Simulation summary

Task: estimate the SevenNet-l3i5 (machine-learned potential) result for tetragonal BaCuSnO4 (space group #107).
Answer: volume 14 Å³ per atom

Task: estimate the HSE06@PBE result for WSeS (space group P-6m2) (-2.4% biaxial strain in the (0001) plane).
Answer: calculated smallest direct gap 2.292 eV
Experimentally, WSeS (alloy, P63/mmc) has an optical gap of 1.77 eV (1 layer, micro-photoluminescence peak).

Q: What does PBEsol give for trigonal Al2PAs (space group #156)?
A: The elastic constant C33 is 158.9 GPa, the elastic constant C44 is 33.21 GPa, the Poisson's ratio (Hill average) is 0.280, the Vickers hardness (empirical estimate) is 6.175 GPa, the longitudinal speed of sound in a polycrystal is 6.605 km/s and the transverse speed of sound in a polycrystal is 3.653 km/s.

Task: estimate the rigid-ion Morse (force field) result for Mg4GeSiO8 (space group P3m1) (+1.5% biaxial strain in the (0001) plane).
Answer: energy relative to the unstrained cell 2.955 meV/atom and mean in-plane stress, positive in tension 2.744 GPa

Q: What does HSE06@PBE give for orthorhombic SnSi2Ge3 (space group #21) (+2% biaxial strain in the (001) plane)?
A: The calculated smallest direct gap is 0.676 eV.

Q: What does PBE give for trigonal TaSiC2 (space group #156) (P3m1 order with 12% unlike pairs)?
A: The density is 7.818 g/cm³, the mean distance to the nearest neighbour is 1.977 Å, the lattice constant a is 3.231 Å and the lattice constant c is 21.89 Å.

Q: What does PBEsol give for orthorhombic LaGaO3?
A: The calculated band gap is 3.7 eV.
In experiments on it, the band gap is 4.4 eV (orthorhombic perovskite).

Q: What does PBE give for trigonal MgZnO2 (space group #156) (at 5 GPa)?
A: The change in volume is -3.710 %.

Q: What does r²SCAN give for BC8 Sn?
A: The volume is 32 Å³ per atom.
Experimentally, Sn (I41/amd) has a volume of 27.06 Å³/atom (298 K, diffraction).

Task: estimate the PBE+D3(BJ) result for triclinic NaH4N3C3O4 (space group #2) (+2% uniaxial strain along [001], other dimensions held).
Answer: energy relative to the unstrained cell 0.908 meV/atom and uniaxial stress, positive in tension 1.893 GPa

Task: estimate the r²SCAN result for cubic Li2PdAl (space group #216).
Answer: volume 14 Å³ per atom
In experiments on it, the volume is 13.72 Å³/atom (diffraction).

Q: What does LDA give for beta-Si3N4 (at 4 GPa, started as P63/m) (remark: doubtful: it includes the strain energy of another functional's geometry)?
A: The enthalpy relative to the I-43d structure is -59.77 meV/atom.

Task: estimate the HSE06@PBE result for trigonal K2BaMgP2O8 (space group #164) (-1% biaxial strain in the (0001) plane).
Answer: calculated band gap 7.4 eV

Q: What does MACE-MPA-0 (machine-learned potential) give for rhombohedral BiTiO3 (space group #160)?
A: The shear modulus (Hill average) is 47.24 GPa, the Young's modulus (Hill average) is 123.6 GPa, the elastic constant C11 is 179.7 GPa, the elastic constant C12 is 78.81 GPa, the elastic constant C13 is 74.27 GPa and the elastic constant C33 is 156.2 GPa.

Q: What does rVV10 give for hexagonal MoReSe4 (space group #187)?
A: The density of states within about 0.2 eV of the Fermi level is 0.672 states/eV per atom.

Task: estimate the PBEsol result for tetragonal LiBi (space group #123) (+2.4% uniaxial strain along [100], other dimensions held).
Answer: calculated band gap 0.0 eV
Measurements on unstrained LiBi (α, L1_0, P4/mmm) find a band gap of 0 eV (a metal, no gap).

Q: What does PBEsol give for orthorhombic TiRuSi2 (space group #31)?
A: The density of states within about 0.2 eV of the Fermi level is 0.615 states/eV per atom.

Q: What does CHGNet 0.3.0 (machine-learned potential) give for hexagonal LaPd2Ga3 (space group #191) (+2.4% biaxial strain in the (10-10) plane)?
A: The volume is 19 Å³ per atom.
As measured, unstrained LaPd2Ga3 (P6/mmm) has a volume of 18.29 Å³/atom (diffraction).

Q: What does r²SCAN give for CsCl-type RuAl (+1.2% uniaxial strain along [001])?
A: The density of states within about 0.2 eV of the Fermi level is 0.775 states/eV per atom and the mean Fermi velocity is 5.657 10⁵ m/s.

Task: estimate the GFN1-xTB (tight binding) result for monoclinic In2GaN3 (space group #8) (-1.5% biaxial strain in the (010) plane, other dimensions held).
Answer: energy relative to the unstrained cell 4.483 meV/atom and mean in-plane stress, positive in tension -3.164 GPa

Task: estimate the PET-OMat-S (machine-learned potential) result for α-Sr2VO4 (space group I4/mmm).
Answer: volume 14 Å³ per atom
In experiments on it, the volume is 13.22 Å³/atom (diffraction).

Task: estimate the EAM (force field) result for FeCoPtNi (space group Pmmm) (-1% uniaxial strain along [010]).
Answer: volume 12 Å³ per atom

Task: estimate the PBEsol result for monoclinic W3GeSi5 (space group #8) (-3% biaxial strain in the (010) plane) (remark: doubtful).
Answer: density of states within about 0.2 eV of the Fermi level 0.085 states/eV per atom

Task: estimate the PET-OMat-S (machine-learned potential) result for orthorhombic In2GaAsSb2 (space group #44).
Answer: volume 32 Å³ per atom

Task: estimate the PBE result for S2MoO9 (space group Cmmm).
Answer: density of states within about 0.4 eV of the Fermi level 0.299 states/eV per atom

Task: estimate the PBEsol result for rhombohedral ScBi2FeO6 (space group #146) (+0.75% uniaxial strain along [0001]) (remark: not the ground state).
Answer: volume 13 Å³ per atom

Task: estimate the r²SCAN result for tetragonal InGa2P3 (space group #119).
Answer: shear modulus (Hill average) 46.71 GPa, Young's modulus (Hill average) 117.4 GPa, elastic constant C11 149.2 GPa, elastic constant C12 31.94 GPa and elastic constant C13 58.67 GPa

Task: estimate the LDA result for zinc-blende CdTe (space group #216) (+4.5% shear strain between [110] and [001]).
Answer: lowest optical phonon at the zone centre (negative if imaginary) 149.8 cm⁻¹

Q: What does PET-OMat-S (machine-learned potential) give for SrZrPd2P2 (space group R3m)?
A: The elastic constant C11 is 137.9 GPa, the elastic constant C12 is 61.99 GPa, the elastic constant C13 is 58.23 GPa, the elastic constant C33 is 95.56 GPa and the elastic constant C44 is -3.96 GPa.

Task: estimate the LDA result for monoclinic MnCoNi2 (space group #12).
Answer: formation energy 0.0 eV per atom

Q: What does PBEsol give for alpha-Ga4GeO8 (space group C2/m)?
A: The hole mass (harmonic mean over directions) is 2.999 m_e.

Q: What does PET-OMat-S (machine-learned potential) give for SnGe (space group P2/c)?
A: The volume is 24 Å³ per atom.